Computed values

Within HSE06, LaMoN3 (space group C2/c) is found to have a κL along the highest-κL direction (BTE, HSE06, 300 K) of 4.89 W/(m·K). CdAu2O4 (space group I4_1/amd) was studied in HSE06, where its κL along the highest-κL direction (BTE, HSE06, 300 K) equals 19.54 W/(m·K). Within HSE06, NaTa3O8 (space group Ibam) (temperature: 300) is found to have a κL along the highest-κL direction (BTE, HSE06, 300 K) of 3.99 W/(m·K), an average isotopically pure lattice thermal conductivity at room temperature (BTE, HSE06) of 3.21 W/(m·K), a 4-phonon scattering normalised by total scattering for heat-transporting modes at room temperature (phonon Boltzmann equation, HSE06 hybrid DFT) of 12.1 %, a phonon mean free path at 50% cumulative lattice thermal conductivity at room temperature (BTE, HSE06) of 7.5 nm, a phonon thermal conductivity along a at room temperature from the BTE with HSE06 force constants of 3.99 W/(m·K) and a BTE-calculated LTC along the b axis at room temperature using HSE06 of 2.95 W/(m·K). ZnAlPS (space group R3m) was studied in HSE06, where its κL along the highest-κL direction (BTE, HSE06, 300 K) equals 23.29 W/(m·K). MgZr(BO3)2 (space group R-3) was studied in HSE06, where its κL along the highest-κL direction (BTE, HSE06, 300 K) equals 9.57 W/(m·K). Within HSE06, Ca3MoN4 (space group Pmn2_1) (temperature: 300) is found to have a κL along the highest-κL direction (BTE, HSE06, 300 K) of 12.45 W/(m·K), an average isotopically pure lattice thermal conductivity at room temperature (BTE, HSE06) of 9.90 W/(m·K), a 4-phonon scattering normalised by total scattering for heat-transporting modes at room temperature (phonon Boltzmann equation, HSE06 hybrid DFT) of 4.5 %, a phonon mean free path at 50% cumulative lattice thermal conductivity at room temperature (BTE, HSE06) of 52.0 nm, a phonon thermal conductivity along a at room temperature from the BTE with HSE06 force constants of 9.70 W/(m·K) and a BTE-calculated LTC along the b axis at room temperature using HSE06 of 7.16 W/(m·K). Within HSE06, Zn2TeO5 (space group C2/c) is found to have a κL along the highest-κL direction (BTE, HSE06, 300 K) of 4.24 W/(m·K). Within HSE06, LiSi2N3 (space group Cmc21) is found to have a κL along the highest-κL direction (BTE, HSE06, 300 K) of 68.90 W/(m·K). Within HSE06, wülfingite (zinc hydroxide) is found to have a κL along the highest-κL direction (BTE, HSE06, 300 K) of 7.25 W/(m·K). Sc7In3N2 (space group I4/mmm) (temperature: 300) was studied in HSE06 (remark: without scattering by electrons; metallic, and in good metals electrons carry most of the heat; the lattice part leaves out scattering by electrons, so may be too high), where its κL along the highest-κL direction (BTE, HSE06, 300 K) equals 12.10 W/(m·K), its average isotopically pure lattice thermal conductivity at room temperature (BTE, HSE06) equals 9.07 W/(m·K), its phonon thermal conductivity along a at room temperature from the BTE with HSE06 force constants equals 12.10 W/(m·K), its BTE-calculated LTC along the b axis at room temperature using HSE06 equals 12.10 W/(m·K) and its HSE06 lattice thermal conductivity κ_lat in the c direction at room temperature from the phonon Boltzmann equation equals 2.95 W/(m·K). Experiment gives CaMoO4 (I41/a) a thermal conductivity of 3.95 W/(m K) (in the basal plane, 295 K, quoted from Flournoy and Brixner 1965). scheelite-type calcium molybdate (temperature: 300) was studied in HSE06, where its κL along the highest-κL direction (BTE, HSE06, 300 K) equals 3.00 W/(m·K), its average isotopically pure lattice thermal conductivity at room temperature (BTE, HSE06) equals 2.93 W/(m·K), its 4-phonon scattering normalised by total scattering for heat-transporting modes at room temperature (phonon Boltzmann equation, HSE06 hybrid DFT) equals 7.8 %, its phonon mean free path at 50% cumulative lattice thermal conductivity at room temperature (BTE, HSE06) equals 9.2 nm, its phonon thermal conductivity along a at room temperature from the BTE with HSE06 force constants equals 3.00 W/(m·K) and its BTE-calculated LTC along the b axis at room temperature using HSE06 equals 3.00 W/(m·K). HgCdSeS (space group R3m) was studied in HSE06, where its κL along the highest-κL direction (BTE, HSE06, 300 K) equals 2.47 W/(m·K). Within HSE06, AgCdGaTe3 (space group Cm) is found to have a κL along the highest-κL direction (BTE, HSE06, 300 K) of 2.45 W/(m·K) and an increase in lattice thermal conductivity on isotopic purification at room temperature (HSE06) of 0.58 %. KCuZrS3 (space group Cmcm) was studied in HSE06, where its κL along the highest-κL direction (BTE, HSE06, 300 K) equals 3.50 W/(m·K). MgCd4S5 (space group I-4) was studied in HSE06, where its κL along the highest-κL direction (BTE, HSE06, 300 K) equals 9.86 W/(m·K). CaGa10O16 (space group R3m) (temperature: 300) was studied in HSE06, where its κL along the highest-κL direction (BTE, HSE06, 300 K) equals 5.61 W/(m·K), its average isotopically pure lattice thermal conductivity at room temperature (BTE, HSE06) equals 4.53 W/(m·K), its 4-phonon scattering normalised by total scattering for heat-transporting modes at room temperature (phonon Boltzmann equation, HSE06 hybrid DFT) equals 9.9 %, its phonon mean free path at 50% cumulative lattice thermal conductivity at room temperature (BTE, HSE06) equals 37.6 nm, its phonon thermal conductivity along a at room temperature from the BTE with HSE06 force constants equals 3.97 W/(m·K) and its BTE-calculated LTC along the b axis at room temperature using HSE06 equals 3.97 W/(m·K). NaInNb(PO4)3 (space group R-3) (temperature: 300) was studied in HSE06, where its κL along the highest-κL direction (BTE, HSE06, 300 K) equals 1.27 W/(m·K), its average isotopically pure lattice thermal conductivity at room temperature (BTE, HSE06) equals 1.17 W/(m·K), its 4-phonon scattering normalised by total scattering for heat-transporting modes at room temperature (phonon Boltzmann equation, HSE06 hybrid DFT) equals 28.5 %, its phonon mean free path at 50% cumulative lattice thermal conductivity at room temperature (BTE, HSE06) equals 1.7 nm, its phonon thermal conductivity along a at room temperature from the BTE with HSE06 force constants equals 1.27 W/(m·K) and its BTE-calculated LTC along the b axis at room temperature using HSE06 equals 1.27 W/(m·K). Within HSE06, Cu2In2SeS3 (space group C2) is found to have a κL along the highest-κL direction (BTE, HSE06, 300 K) of 7.80 W/(m·K). HfSnO4 (space group Cmmm) was studied in HSE06, where its κL along the highest-κL direction (BTE, HSE06, 300 K) equals 47.93 W/(m·K). Within HSE06, layered perovskite LiLaTiO4 is found to have a κL along the highest-κL direction (BTE, HSE06, 300 K) of 6.92 W/(m·K). Ca6SeS5 (space group C2/m) was studied in HSE06, where its κL along the highest-κL direction (BTE, HSE06, 300 K) equals 10.00 W/(m·K). CuZn2GaTe4 (space group I-42m) was studied in HSE06, where its κL along the highest-κL direction (BTE, HSE06, 300 K) equals 10.97 W/(m·K). nickel carbonate (space group R-3c) (temperature: 300) was studied in HSE06 (remark: without scattering by spins), where its κL along the highest-κL direction (BTE, HSE06, 300 K) equals 11.95 W/(m·K), its average isotopically pure lattice thermal conductivity at room temperature (BTE, HSE06) equals 12.23 W/(m·K), its phonon thermal conductivity along a at room temperature from the BTE with HSE06 force constants equals 11.95 W/(m·K), its BTE-calculated LTC along the b axis at room temperature using HSE06 equals 11.95 W/(m·K) and its HSE06 lattice thermal conductivity κ_lat in the c direction at room temperature from the phonon Boltzmann equation equals 11.92 W/(m·K). zirconium nitride fluoride (space group P2_1/c) was studied in HSE06, where its κL along the highest-κL direction (BTE, HSE06, 300 K) equals 8.04 W/(m·K). Within HSE06, CdGa4As4Se (space group R3m) (temperature: 300) is found to have a κL along the highest-κL direction (BTE, HSE06, 300 K) of 15.42 W/(m·K), an average isotopically pure lattice thermal conductivity at room temperature (BTE, HSE06) of 12.82 W/(m·K), a 4-phonon scattering normalised by total scattering for heat-transporting modes at room temperature (phonon Boltzmann equation, HSE06 hybrid DFT) of 12.3 %, a phonon mean free path at 50% cumulative lattice thermal conductivity at room temperature (BTE, HSE06) of 66.6 nm, a phonon thermal conductivity along a at room temperature from the BTE with HSE06 force constants of 15.42 W/(m·K) and a BTE-calculated LTC along the b axis at room temperature using HSE06 of 15.42 W/(m·K). Mg2CdTe3 (space group Cmc2_1) (temperature: 300) was studied in HSE06, where its κL along the highest-κL direction (BTE, HSE06, 300 K) equals 5.82 W/(m·K), its average isotopically pure lattice thermal conductivity at room temperature (BTE, HSE06) equals 5.30 W/(m·K), its 4-phonon scattering normalised by total scattering for heat-transporting modes at room temperature (phonon Boltzmann equation, HSE06 hybrid DFT) equals 17.0 %, its phonon mean free path at 50% cumulative lattice thermal conductivity at room temperature (BTE, HSE06) equals 153.2 nm, its phonon thermal conductivity along a at room temperature from the BTE with HSE06 force constants equals 4.72 W/(m·K) and its BTE-calculated LTC along the b axis at room temperature using HSE06 equals 5.00 W/(m·K). Ga4SnO7 (space group Pmn21) was studied in HSE06, where its κL along the highest-κL direction (BTE, HSE06, 300 K) equals 4.43 W/(m·K). SnSi3Te4 (space group R3m) (temperature: 300) was studied in HSE06, where its κL along the highest-κL direction (BTE, HSE06, 300 K) equals 2.33 W/(m·K), its average isotopically pure lattice thermal conductivity at room temperature (BTE, HSE06) equals 2.21 W/(m·K), its 4-phonon scattering normalised by total scattering for heat-transporting modes at room temperature (phonon Boltzmann equation, HSE06 hybrid DFT) equals 8.7 %, its phonon mean free path at 50% cumulative lattice thermal conductivity at room temperature (BTE, HSE06) equals 12.2 nm, its phonon thermal conductivity along a at room temperature from the BTE with HSE06 force constants equals 2.33 W/(m·K) and its BTE-calculated LTC along the b axis at room temperature using HSE06 equals 2.33 W/(m·K). Within HSE06, BaTb2O4 (space group Pnma) is found to have a κL along the highest-κL direction (BTE, HSE06, 300 K) of 7.82 W/(m·K) and an increase in lattice thermal conductivity on isotopic purification at room temperature (HSE06) of 0.36 %. HgCd2S3 (space group Imm2) (temperature: 300) was studied in HSE06, where its κL along the highest-κL direction (BTE, HSE06, 300 K) equals 3.52 W/(m·K), its average isotopically pure lattice thermal conductivity at room temperature (BTE, HSE06) equals 3.02 W/(m·K), its 4-phonon scattering normalised by total scattering for heat-transporting modes at room temperature (phonon Boltzmann equation, HSE06 hybrid DFT) equals 28.9 %, its phonon mean free path at 50% cumulative lattice thermal conductivity at room temperature (BTE, HSE06) equals 43.1 nm, its phonon thermal conductivity along a at room temperature from the BTE with HSE06 force constants equals 3.52 W/(m·K) and its BTE-calculated LTC along the b axis at room temperature using HSE06 equals 2.63 W/(m·K). PbBi2Te4 (space group R-3m) (temperature: 300) was studied in HSE06+D3, where its κL along the highest-κL direction (BTE, HSE06, 300 K) equals 2.09 W/(m·K), its average isotopically pure lattice thermal conductivity at room temperature (BTE, HSE06) equals 1.88 W/(m·K), its 4-phonon scattering normalised by total scattering for heat-transporting modes at room temperature (phonon Boltzmann equation, HSE06 hybrid DFT) equals 10.0 %, its phonon mean free path at 50% cumulative lattice thermal conductivity at room temperature (BTE, HSE06) equals 21.5 nm, its phonon thermal conductivity along a at room temperature from the BTE with HSE06 force constants equals 2.09 W/(m·K) and its BTE-calculated LTC along the b axis at room temperature using HSE06 equals 2.09 W/(m·K). Within HSE06, pyroxene-type BiGaO3 is found to have a κL along the highest-κL direction (BTE, HSE06, 300 K) of 4.26 W/(m·K).